Cr3Hf2Ta3C8 (P2/m) was studied in HISS, where its net magnetic moment μ equals 0.50 μB per atom.
orthorhombic ordered In0.5Al0.5As0.5Sb0.5 (Pmc21) (on the lattice of InAlPSb) was studied in r²SCAN, where its avg. NN distance rNN equals 2.536 angstrom and its mean As-site bond distance (CN = 4) equals 2.534 angstrom.
PNO2F6 (C2/m) (at 1 GPa) was studied in rev-vdW-DF2, where its theoretical energy band gap equals 3.35 eV.
Within MS-PBEl, orthorhombic SrAuIn (Pnma) (+2.25% biaxial strain in the (001) plane, other dimensions held) is found to have a D(E) averaged from about 0.4 eV below to about 0.4 eV above EF of 0.503 states/eV per atom.
L12 TiPd3 (Pm-3m) (+2.4% biaxial strain in the (111) plane) was studied in LDA (remark: doubtful: the average over energy may be far from the value at the Fermi level itself, and can even change the other way), where its D(E) averaged from about 0.2 eV below to about 0.2 eV above EF equals 0.592 states/eV per atom and its average Fermi velocity equals 2.078 10⁵ m/s.
Within WC, tetragonal MnCoIn (I4mm) is found to have a net magnetic moment μ of 1.61 μB per atom.
rutile SnO2 (P42/mnm) was studied in BEEF-vdW, where its theoretical lowest direct band-gap energy E_dir equals 1.181 eV. Experimentally, it has a band gap of 3.7 eV (rutile, 0 K).
LiFeHfZrO6 (R3) was studied in PBEsol, where its volume per atom equals 11.3 Å³/atom.
B2 RhFe (on the lattice of RhGa) was studied in PBEsol+DMFT, where its max. long-lived d moment (PM state) equals 2.840 Bohr magnetons and its instantaneous d-shell moment (maximum over sites) equals 2.997 Bohr magnetons.
Within HSEsol, hexagonal Ta6Sn2As (P-62m) is found to have a theoretical energy band gap of 0.00 eV.
tetragonal LuSi2 (I41/amd) was studied in r²SCAN-L (remark: doubtful: it includes the strain energy of another functional's geometry), where its formation energy equals -0.37 eV per atom.
Within HISS, CoPt7 (Fm-3m) (remark: doubtful) is found to have a D(E) averaged from about 0.2 eV below to about 0.2 eV above EF of 0.424 states/eV per atom, a shear modulus (VRH average) of 107.7 GPa, an aggregate Young's modulus Y (VRH) of 284.2 GPa, a C11 of 375.4 GPa, a C12 of 207.2 GPa and a C44 of 127.0 GPa.
monoclinic La8Cu2Ag (C2/m) (on the lattice of La8Au2Ag) was studied in PBEsol, where its D(E) averaged from about 0.4 eV below to about 0.4 eV above EF equals 1.139 states/eV per atom.
rhombohedral ordered Ta0.5Nb0.5Si (R-3m) was studied in r²SCAN, where its D(E) averaged from about 0.2 eV below to about 0.2 eV above EF equals 0.574 states/eV per atom and its average Fermi velocity equals 5.274 10⁵ m/s.
Within r²SCAN, WRuCo4 (F-43m) (remark: doubtful) is found to have a volume per atom of 12.0 Å³/atom.
IrNiSi4 (R-3m) (+0.8% uniaxial strain along [0001]) was studied in WC, where its D(E) averaged from about 0.2 eV below to about 0.2 eV above EF equals 0.218 states/eV per atom.
Within r²SCAN-L, zinc blende HgTe is found to have a theoretical energy band gap of 0.00 eV. When it is measured, the band gap is 0 eV (a semimetal, at an unstated temperature).
Ru2CoAl4 (R-3m) was studied in PBEsol (remark: without LO-TO splitting), where its highest-frequency Γ mode without LO–TO splitting equals 351 cm^-1.
orthorhombic Cd3Be2Se5 (Imm2) was studied in SG4 (remark: without LO-TO splitting), where its highest-frequency Γ mode without LO–TO splitting equals 504 cm^-1.
Within r²SCAN+rVV10, trigonal TaTi2SiC4 (P3m1) (-1.5% biaxial strain in the (10-10) plane) is found to have a volume per atom of 12.4 Å³/atom.
Within PBEsol+D3, tetragonal Ga3SbAs2 (I-4m2) (remark: doubtful: the gap is so narrow that the bands may be crossed or inverted) is found to have a theoretical lowest direct band-gap energy E_dir of 0.095 eV.
cubic YCoZn4 (F-43m) was studied in r²SCAN, where its volume per atom equals 15.2 Å³/atom.
hexagonal SrLiP (P63/mmc) (on the lattice of SrLiAs) was studied in r²SCAN0, where its theoretical lowest direct band-gap energy E_dir equals 3.088 eV.
monoclinic Sr2MnN2O8 (C2/m) was studied in PBEsol, where its maximum local spin moment equals 3.907 Bohr magnetons.
LaNiCuSi2 (P4/nmm) (+1.5% biaxial strain in the (001) plane, other dimensions held) was studied in r²SCAN, where its avg. NN distance rNN equals 2.560 angstrom, its minimum distance from Cu to its nearest neighbors equals 2.477 angstrom and its longest Cu bond length in the first coordination shell equals 2.477 angstrom.
Within HISS, monoclinic InNbO4 (Cc) (remark: doubtful: it includes the strain energy of another functional's geometry) is found to have a relative energy vs. P2/c ordering of 70.01 meV atom⁻¹.
Within MACE-MPA-0 (machine-learned potential), TaAsSe (P4/nmm) (remark: doubtful: the cell is unstable against strain in DFT) is found to have a C11 of 103.3 GPa, a C12 of 138.4 GPa, a C13 of 103.2 GPa, a C33 of 172.8 GPa and a C44 of 53.95 GPa.
Within r²SCAN, monoclinic PdPtB (P2/m) (+2.25% biaxial strain in the (001) plane) is found to have a length of lattice vector a of 4.635 angstrom, a unit cell dimension b of 3.273 angstrom, a lattice parameter c of 5.168 angstrom, a crystallographic density Dx of 13.24 g/cm^3, an avg. NN distance rNN of 2.121 angstrom and a minimum distance from B to its nearest neighbors of 2.090 angstrom.
Within RPA@r²SCAN, tetragonal PdPtSi (P4/nmm) is found to have a formation energy of -0.62 eV per atom.
Within HSE06, Fr2NiF6 (Fm-3m) is found to have a theoretical lowest direct band-gap energy E_dir of 4.579 eV and a direction-averaged hole mass mh (harmonic mean) of 2.671 m_e.
Within r²SCAN, hexagonal LaAlSiO (P63mc) (at 5 GPa) is found to have an average electron effective mass of 0.30 m_e.
tetragonal VRe8 (I4/mmm) (on the lattice of VW8) was studied in PBEsol, where its D(E) averaged from about 0.2 eV below to about 0.2 eV above EF equals 1.070 states/eV per atom.